PBEsol predicts that V_P⁰ in B6P [R-3m, #166] (28-site supercell) has a calculated largest eigenvalue gap in the neighborhood of the Fermi level of 0.483 eV and a calculated E_gap (HOMO-LUMO) of 0.000 eV. Measurements on undoped B6P (R-3m) find a band gap of 3.3 eV (300 K, indirect). PBEsol predicts that P_Ga⁰ in zinc blende GaP (32-site supercell) has a calculated largest eigenvalue gap in the neighborhood of the Fermi level of 0.514 eV and a calculated E_gap (HOMO-LUMO) of 0.187 eV. In the lab, undoped GaP (zincblende, F-43m) shows a band gap of 2.25 eV (indirect). PBEsol gives a neutral Ga-on-In antisite (site 1 of 2) in In2GaAlO6 [R3] (40-atom cell) a calculated largest eigenvalue gap in the neighborhood of the Fermi level of 2.134 eV and a calculated E_gap (HOMO-LUMO) of 2.134 eV. TASK predicts that Cd3S2Se [P3m1, #156] has a calculated largest eigenvalue gap in the neighborhood of the Fermi level of 2.146 eV and a calculated E_gap (HOMO-LUMO) of 2.146 eV. HSE06 predicts that P_Si (site 5 of 9) in ordered Ge0.25Si0.75 [P3m1, #156] (1 of 27 replaced) has a calculated largest eigenvalue gap in the neighborhood of the Fermi level of 0.755 eV, a calculated E_gap (HOMO-LUMO) of 0.000 eV and a largest single-site spin moment (m_max) of 0.024 Bohr magnetons. PBE predicts that Hf_Ta in ferroelectric LiTaO3 [R3c, #161] (doped with 25% hafnium) has a calculated largest eigenvalue gap in the neighborhood of the Fermi level of 3.778 eV and a calculated E_gap (HOMO-LUMO) of 0.000 eV. As measured, undoped LiTaO3 (R3c) has a band gap of 4.64 eV (optical absorption edge). PBEsol gives LiSi2N3 [Cmc21] a calculated largest eigenvalue gap in the neighborhood of the Fermi level of 4.990 eV and a calculated E_gap (HOMO-LUMO) of 4.990 eV. In the lab, it shows a band gap of 6.4 eV (powder). optB88-vdW gives P_Se (site 2 of 3) in WMoSSe3 [P3m1, #156] (1 of 12 replaced) a calculated largest eigenvalue gap in the neighborhood of the Fermi level of 0.537 eV and a calculated E_gap (HOMO-LUMO) of 0.000 eV. PBE0 predicts that Cd_B in cristobalite-type BPO4 (1 of 5 replaced) has a calculated largest eigenvalue gap in the neighborhood of the Fermi level of 6.945 eV, a calculated E_gap (HOMO-LUMO) of 0.000 eV, a cell spin magnetic moment of 1 Bohr magnetons and a largest single-site spin moment (m_max) of 0.105 Bohr magnetons. optB88-vdW predicts that GeSi11 [Cm, #8] has a calculated largest eigenvalue gap in the neighborhood of the Fermi level of 0.502 eV and a calculated E_gap (HOMO-LUMO) of 0.502 eV. r²SCAN predicts that SiSe2 [Ibam, #72] has a calculated largest eigenvalue gap in the neighborhood of the Fermi level of 1.777 eV and a calculated E_gap (HOMO-LUMO) of 1.777 eV. Experiment gives SiSe2 (phase not stated) a band gap of 2.4 eV. PBE+D3(BJ) predicts that pyrargyrite (Ag3SbS3) has a calculated largest eigenvalue gap in the neighborhood of the Fermi level of 0.267 eV and a calculated E_gap (HOMO-LUMO) of 0.267 eV. Measurements on it find an optical gap of 1.93 eV (pyrargyrite, single crystal, 300 K, synthetic crystal, absorption edge). HSE06@PBE predicts that ordered W0.25Mo0.75Se2 [P-6m2, #187] has a calculated largest eigenvalue gap in the neighborhood of the Fermi level of 1.215 eV and a calculated E_gap (HOMO-LUMO) of 1.215 eV. HSE06 gives V_S⁰ (site 3 of 3) in ordered MoS1.5Se0.5 [Pmn21, #31] (24-site supercell) a calculated largest eigenvalue gap in the neighborhood of the Fermi level of 0.608 eV and a calculated E_gap (HOMO-LUMO) of 0.608 eV. In the lab, MoS1.5Se0.5 (alloy, P63/mmc) shows an optical gap of 1.79 eV (1 layer, photoluminescence). HSE06@PBE predicts that a neutral Se vacancy in wurtzite ZnSe [P63mc] (36-atom cell) has a calculated largest eigenvalue gap in the neighborhood of the Fermi level of 2.661 eV and a calculated E_gap (HOMO-LUMO) of 2.661 eV. When undoped ZnSe (wurtzite, P63mc) is measured, the band gap is 2.8 eV (300 K, direct). LAK predicts that Sn_Mg (site 2 of 2) in Mg2GeSiO6 [R3, #146] (1 of 8 replaced) has a calculated largest eigenvalue gap in the neighborhood of the Fermi level of 3.229 eV and a calculated E_gap (HOMO-LUMO) of 2.600 eV. PBE0 gives O_i⁰ in HfTiSi2O8 [Cmmm, #65] (24-site supercell) a calculated largest eigenvalue gap in the neighborhood of the Fermi level of 4.221 eV and a calculated E_gap (HOMO-LUMO) of 4.221 eV. HSE06 gives La2O3 [C2/m, #12] (at a (10-10) biaxial strain of -2.4%) a calculated largest eigenvalue gap in the neighborhood of the Fermi level of 5.115 eV and a calculated E_gap (HOMO-LUMO) of 5.115 eV. In experiments on unstrained La2O3 (P-3m1), the band gap is 6.0 eV (indirect, approximate). HSE03 gives V_O⁰ (next to 1 Cd and 3 Zn) in ordered Cd0.5Zn0.5O [P3m1, #156] (32-site supercell) a calculated largest eigenvalue gap in the neighborhood of the Fermi level of 1.260 eV and a calculated E_gap (HOMO-LUMO) of 1.260 eV. PBE gives Lu_Zr in CaZrO3 [P3m1, #156] (biaxially strained by +2% in the ordered crystal's own (0001) plane, 1 out of 6) a calculated largest eigenvalue gap in the neighborhood of the Fermi level of 3.494 eV and a calculated E_gap (HOMO-LUMO) of 0.000 eV. HSE06 gives F_i⁰ in bct C [I4/mmm, #139] (32-site supercell) (remark: doubtful: the moment doesn't fit the electron count, so bands are partly filled on this k-mesh) a calculated largest eigenvalue gap in the neighborhood of the Fermi level of 2.548 eV, a calculated E_gap (HOMO-LUMO) of 0.000 eV, a cell spin magnetic moment of 0.750 Bohr magnetons and a largest single-site spin moment (m_max) of 0.124 Bohr magnetons. When undoped C (diamond) is measured, the band gap is 5.5 eV (indirect, CVD diamond, EELS). r2SCAN+D4 predicts that Cd5Zn2SSe6 [R3m, #160] has a calculated largest eigenvalue gap in the neighborhood of the Fermi level of 1.120 eV and a calculated E_gap (HOMO-LUMO) of 1.120 eV. vdW-DF-cx gives a neutral Se-on-S antisite in Al4Se3S [P3m1] (32-atom cell) a calculated largest eigenvalue gap in the neighborhood of the Fermi level of 1.113 eV and a calculated E_gap (HOMO-LUMO) of 1.113 eV. r²SCAN predicts that P_S (site 2 of 2) in Cd5S2SeTe2 [Cm, #8] (1 of 6 replaced) has a calculated largest eigenvalue gap in the neighborhood of the Fermi level of 0.582 eV and a calculated E_gap (HOMO-LUMO) of 0.000 eV. r2SCAN0 gives Ag4Ga4S6TeSe [P1, #1] a calculated largest eigenvalue gap in the neighborhood of the Fermi level of 2.721 eV and a calculated E_gap (HOMO-LUMO) of 2.721 eV. AM05 predicts that willemite-II Si3N4 [I-43d, #220] has a calculated largest eigenvalue gap in the neighborhood of the Fermi level of 4.030 eV and a calculated E_gap (HOMO-LUMO) of 4.030 eV. As measured, Si3N4 (amorphous) has a band gap of 5.0 eV (stoichiometric). HSE06 gives V_S⁰ in hexagonal CdS (36-site supercell) a calculated largest eigenvalue gap in the neighborhood of the Fermi level of 2.610 eV and a calculated E_gap (HOMO-LUMO) of 2.610 eV. As measured, undoped CdS (P63mc) has a band gap of 2.45 eV (298 K). PBE+D3(BJ) predicts that Sb_Sn (site 2 of 2) in SnC [P63mc, #186] (1 of 16 replaced) has a calculated largest eigenvalue gap in the neighborhood of the Fermi level of 0.737 eV and a calculated E_gap (HOMO-LUMO) of 0.000 eV. PBEsol gives Sb_Sn in Mg2SnGeO6 [R3, #146] (1 of 4 replaced) a calculated largest eigenvalue gap in the neighborhood of the Fermi level of 2.075 eV and a calculated E_gap (HOMO-LUMO) of 0.000 eV. SCAN predicts that S_N in ordered Sc0.5Ga0.5N [R-3m, #166] (1 of 14 replaced) has a calculated largest eigenvalue gap in the neighborhood of the Fermi level of 2.066 eV and a calculated E_gap (HOMO-LUMO) of 0.000 eV. r²SCAN gives Ga_Zn (site 1 of 5) in Zn5SSe2Te2 [Imm2, #44] (doped with 20% gallium) a calculated largest eigenvalue gap in the neighborhood of the Fermi level of 0.273 eV and a calculated E_gap (HOMO-LUMO) of 0.000 eV. PBE gives V_Mg⁰ in ilmenite-type MgSnO3 [R-3, #148] (40-site supercell) a calculated largest eigenvalue gap in the neighborhood of the Fermi level of 2.500 eV and a calculated E_gap (HOMO-LUMO) of 0.000 eV. As measured, MgSnO3 (phase not stated) has an optical gap of 3.38 eV (film, direct allowed, spray-deposited from 1:1 Mg:Sn solution, annealed at 500 C, Tauc plot).